optPBE-vdW run on TeSe2 in C2, +1.6% uniaxial strain along [010] (remark: doubtful: it relaxed to a cell whose proportions differ from the given one's by over 8%; without LO-TO splitting) finished: ω_max(Γ) = 173 cm-1
GGA-PBEsol run on Cs2TeS2 in Cmc2_1 finished: calculated minimum direct band gap = 1.124 eV
rVV10 run on NbZr2Te2 in I4/mmm finished: heat of formation = -0.60 eV per atom
HSE run on Al3Fe2Mn in P4/mmm finished: volume per atom = 12.8 A^3/atom
DFT-LDA run on gamma′-Co3Ti (remark: doubtful) finished: volume per atom = 10.6 A^3/atom [observed: volume 11.38 Å³/atom (diffraction)]
PET-OMat-S (machine-learned potential) run on Ga2B4As3Sb3 in P3m1, +1% (0001) biaxial strain finished: elastic strain energy = 2.293 meV atom⁻¹, average in-plane stress (tensile positive) = 1.870 GPa
GGA-PBEsol run on ScAgTe2 in P-4m2 finished: calculated minimum direct band gap = 1.644 eV
MN12-SX run on GeSiO4 in Cmmm, +0.8% biaxial strain in the (010) plane finished: calculated band gap = 5.00 eV
PET-MAD-S 1.6 (machine-learned potential) run on AuRb2Br in Fm-3m finished: B0 = 24 GPa
GGA-PBEsol run on CsAgBr2 in R-3m finished: C11 = 27.48 GPa, C12 = 29.53 GPa, C13 = 22.23 GPa, C33 = 40.26 GPa, C44 = 11.42 GPa
GGA-PBEsol run on AlRu3NbTi in Amm2 finished: longitudinal sound velocity vl (polycrystalline) = 6.617 km s⁻¹, S-wave velocity of the polycrystalline material = 3.622 km s⁻¹, Debye temperature (elastic) = 495.4 K
r²SCAN run on WMo5 in Cmmm finished: volume per atom = 15.7 A^3/atom
DFT-LDA run on CuNiCoTa in Pmmm (remark: doubtful: it includes the strain energy of another functional's geometry) finished: heat of formation = -0.09 eV per atom
SevenNet-0 (machine-learned potential) run on PtNiF6 in R-3 finished: frequency of the lowest Γ-point optical mode (negative values denote imaginary frequencies) = 127.9 cm-1
PBEsol+DMFT run on Al2GaCo3 in P4/mmm finished: maximum dynamically screened moment of a d shell in the paramagnetic state = 0.171 μ_B, instantaneous d-shell moment (maximum over sites) = 1.344 μ_B, quasiparticle mass enhancement = 1.419
r²SCAN run on Ir4CaSrGe4 in Cmmm finished: calculated density = 10.69 g/cc, avg. NN distance rNN = 2.613 Å, a-axis length = 5.910 Å, unit cell dimension b = 10.56 Å, c-axis length = 5.912 Å, mean interatomic distance between strontium and its 16 nearest neighbouring atoms = 3.311 Å